First-principles data

| Formula | Symmetry | Method | Remark | Result | experimental value |
|---|---|---|---|---|---|
| Zn2Ni3F12 | R-3 | r²SCAN+U | - | E<sub>f</sub> -2.2 eV per atom | - |
| PtGeSe | Pca2<sub>1</sub> | HSE06 | - | calculated band-gap energy 0.9 eV | - |
| MnKO2 | I-42d, #122 | r2SCAN | - | volume per atom 14 Å^3/atom | - |
| Al<sub>2</sub>Ca<sub>3</sub>N<sub>4</sub> | C2/c | diffusion Monte Carlo on cohesion (with LDA's fixed nodes) | - | E<sub>coh</sub> (DMC) 4.85 eV per atom | - |
| K4Mn2OsAs4 | I-42m | r²SCAN+rVV10 | - | volume per atom 25 Å^3/atom | - |
| TbAsO<sub>4</sub> | I4<sub>1</sub>/amd | PBE | 4f moments left out | net magnetization 0.0 μ_B/atom | - |
| CoF2 | P-3m1 | r²SCAN+U | the magnetic order is undecided | largest atomic magnetic moment 2.65 μB; saturation magnetization 0.92 T; energy of the lowest non-ferromagnetic order relative to the ferromagnetic state -0.1 meV per magnetic atom | CoF2 (rutile, P42/mnm): ordered moment 2.57 μB (powder, for Co, neutron diffraction) |
| MnZnSe<sub>2</sub> | Pna2<sub>1</sub> | r²SCAN+rVV10 | - | calculated band-gap energy 2.4 eV | - |
| BaLi<sub>2</sub>Si<sub>6</sub>O<sub>14</sub> | P2 | r2SCAN | - | calculated density 2.87 g/cc; cohesion energy 6.10 eV per atom | - |
| TiLaSbO<sub>6</sub> | P312 | r2SCAN | - | ε<sub>∞</sub> (r2SCAN) 4.24 | - |
| Sn<sub>2</sub>Cs<sub>3</sub>Br<sub>7</sub> | I4/mmm | r²SCAN+rVV10 | - | calculated band-gap energy 1.0 eV | - |
| RuAgO<sub>3</sub> | R-3 | vdW-DF-cx | - | largest atomic magnetic moment 0.82 μB; saturation magnetization 0.00 T; Fermi-level spin polarization magnitude 0.0 %; energy of the lowest non-ferromagnetic order relative to the ferromagnetic state -22 meV per magnetic atom | - |
| MnNiCl<sub>6</sub> | R-3 | r²SCAN+rVV10 | - | net magnetization 0.0 μ_B/atom | - |
| K3FeTe2O9 | P-1 | r2SCAN | - | largest atomic magnetic moment 3.88 μB; saturation magnetization 0.00 T; energy of the lowest non-ferromagnetic order relative to the ferromagnetic state -8 meV per magnetic atom | - |
| GdNa<sub>2</sub>I<sub>5</sub> | C2/m | r²SCAN+rVV10 | - | E<sub>f</sub> -1.5 eV per atom | - |
| VNiLiO<sub>4</sub> | P4<sub>1</sub>22 | r²SCAN+U | - | E<sub>f</sub> -2.1 eV per atom | - |
| InKS<sub>2</sub> | P4<sub>1</sub>2<sub>1</sub>2 | r2SCAN | - | net magnetization 0.0 μ_B/atom | - |
| TaNF | P4/nmm | r2SCAN | - | net magnetization 0.0 μ_B/atom | - |
| VZrTe | P4/nmm | r²SCAN+rVV10 | - | volume per atom 23 Å^3/atom | - |
| KB2AsO6 | Cc | HSE06 | - | volume per atom 11 Å^3/atom | - |
| RhLi<sub>2</sub>Si<sub>3</sub> | P6<sub>3</sub>/mmc | PBE | - | calculated band-gap energy 0.0 eV | - |
| CaCO<sub>6</sub>S | C2 | HSE06 | - | calculated min. direct gap 7.10 eV; calculated density 2.14 g/cc; formation energy with respect to competing phases 71 meV atom⁻¹ | - |
| Al<sub>3</sub>IrZr<sub>2</sub> | R-3m | r2SCAN | - | net magnetization 0.0 μ_B/atom | - |
| L12 RhMn<sub>3</sub> | Pm-3m | PBE | - | calculated density 8.87 g/cc; formation energy with respect to competing phases 33 meV atom⁻¹; cohesion energy 4.46 eV per atom; D(E<sub>F</sub>) 0.83 per eV per atom | - |
| Ho2CoPa4O14 | C2 | r²SCAN+U | 4f moments left out | largest atomic magnetic moment 2.69 μB; saturation magnetization 0.00 T; energy of the lowest non-ferromagnetic order relative to the ferromagnetic state -1 meV per magnetic atom | - |
| Li5CoNi2Si4 | P-3m1 | r2SCAN | - | E<sub>f</sub> -0.4 eV per atom | - |
| Ni<sub>2</sub>O<sub>5</sub>S | I4<sub>1</sub>/amd | PBE+U | - | calculated density 4.16 g/cc | - |
| Cs2KTiF6 | I4/mmm | HSE06 | - | largest atomic magnetic moment 0.71 μB; saturation magnetization 0.06 T; energy of the lowest non-ferromagnetic order relative to the ferromagnetic state 0.0 meV per magnetic atom | - |
| C<sub>3</sub>N<sub>3</sub>Cl<sub>9</sub> | R3 | r²SCAN+D4 | - | calculated density 1.72 g/cc; formation energy with respect to competing phases 156 meV atom⁻¹ | - |
| Os7Si | P-6m2 | r2SCAN | the magnetic order is undecided | largest atomic magnetic moment 0.09 μB; saturation magnetization 0.06 T; Fermi-level spin polarization magnitude 11 %; energy of the lowest non-ferromagnetic order relative to the ferromagnetic state 0.5 meV per magnetic atom | - |
| Al<sub>4</sub>Cd<sub>2</sub>Nb<sub>3</sub>Zr<sub>5</sub> | Pmm2 | r2SCAN | - | calculated density 6.63 g/cc; formation energy with respect to competing phases 50 meV atom⁻¹; cohesion energy 4.90 eV per atom; D(E<sub>F</sub>) 0.46 per eV per atom | - |
| LuHfTaO6 | P-6 | r2SCAN | - | volume per atom 10 Å^3/atom | - |